* ordered K0.5Na0.5Si4 (space group P3m1, trigonal): r2SCAN+rVV10 volume 23.9 Å³/atom
* ZnCoS2 (space group P3m1): HSE06 computed band gap 2.84 eV
* chalcopyrite InAlAs2 (space group I-42d): r2SCAN+rVV10 formation energy -0.48 eV/atom
* Na2PtHg (space group Fm-3m, cubic): r²SCAN density 9.01 g/cm³, cohesive energy 2.20 eV/atom, states at Fermi level 0.19 per eV per atom
* Mn2ThSi4O12 (space group P4/nbm, tetragonal): r2SCAN+U+rVV10 density 4.77 g/cm³
* SrNi5Si3 (space group Cmcm, orthorhombic): r²SCAN volume 14.0 Å³/atom
* Rb2AgAs7 (space group R3, rhombohedral): HSEsol volume 32.0 Å³/atom
* Ba3Pd2O7 (space group I4/mmm, tetragonal): r²SCAN computed band gap 0.00 eV
* Th7C3O2 (space group Immm): r²SCAN magnetic moment 0.00 μB/atom
* ThPt2Ge2 (space group P4/nmm), no spin: r²SCAN density 13.38 g/cm³, cohesive energy 6.00 eV/atom, states at Fermi level 0.34 per eV per atom
* Sr2CrMoO6 (space group C2/m, monoclinic): r2SCAN+U magnetic moment 0.00 μB/atom
* Suzuki phase Na6MnCl8: r2SCAN+U volume 23.2 Å³/atom [observed: volume = 23.59 Å³/atom (diffraction)]
* RbNi4As2 (space group R-3m, rhombohedral): r²SCAN formation energy -0.29 eV/atom
* TlSr2MnO5 (space group Ima2, orthorhombic), transition: Néel: r2SCAN+U fit to orders, mean field mean-field Néel temperature by the fit to orders 300 K
* LaSnSbO6 (space group P312, trigonal): r²SCAN density 6.13 g/cm³, energy above competing phases -8 meV/atom, cohesive energy 5.33 eV/atom
* NdReB2 (space group Pnma, orthorhombic): PBE (remark: 4f moments left out) magnetic moment 0.00 μB/atom
* MgCN2 (space group R-3m, rhombohedral): HSE06 computed band gap 5.09 eV
* Cs2CoBrF3 (space group P-3m1, trigonal): r²SCAN magnetic moment 0.00 μB/atom
* Mg3SbN (space group P6_3/mmc, hexagonal): r²SCAN volume 17.1 Å³/atom
* Ta2WCo2B4 (space group C2/m): PBE formation energy -0.57 eV/atom
* BaSrO2 (space group P-6m2): r²SCAN formation energy -2.80 eV/atom
* Na2Ba4W2O11 (space group Amm2, orthorhombic): r²SCAN energy given off on taking up CO2 2.00 eV per molecule, mass that the first step takes up as CO2 11.6 %
* SiH3Cl (space group Cmc2_1, orthorhombic): r2SCAN+D4 volume 16.1 Å³/atom
* ThReO4(PO4) (space group I-4m2, tetragonal): r²SCAN bulk modulus 65 GPa
* Mg2SnS4 (space group Pnma): r2SCANh volume 21.8 Å³/atom
* melanothallite (Cu2OCl2): r2SCAN+rVV10 density 4.18 g/cm³, energy above competing phases 9 meV/atom, cohesive energy 3.54 eV/atom [observed: density = 4080 kg/m³]
* UMoB4 (space group Cmmm, orthorhombic): r²SCAN (remark: the crystal is unstable) energy given off in reacting with ice 2.10 eV per molecule
* Ag3VSe4 (space group P-43m): r2SCAN+rVV10 formation energy -0.33 eV/atom
* Tl2Ti(BO3)2 (space group R-3m, rhombohedral): r2SCAN+rVV10 computed band gap 2.59 eV
* Cs2HgPb (space group P63/mmc): r2SCAN+rVV10 density 6.37 g/cm³, energy above competing phases 69 meV/atom, cohesive energy 1.61 eV/atom, states at Fermi level 0.15 per eV per atom
* LaPO4 (space group I4_1/amd, tetragonal), gap: HSE06, wavelength: 257, thickness: 500: r2SCAN with independent particles and HSE06's gap, at long wavelengths long-wave refractive index by independent particles 1.72, long-wave birefringence by independent particles 0.074 [observed: LaPO4 (monazite, P21/c): refractive index = 1.84 (at 589 nm, greatest principal value)]
* Ni2Te (space group Cmcm, orthorhombic): r2SCAN+rVV10 (remark: the magnetic order is undecided) largest atomic moment 0.53 μB, magnetisation 0.00 T, size of the spin polarisation at Fermi level 0.0 %, lead of parallel spins over the best other order -1.3 meV per magnetic atom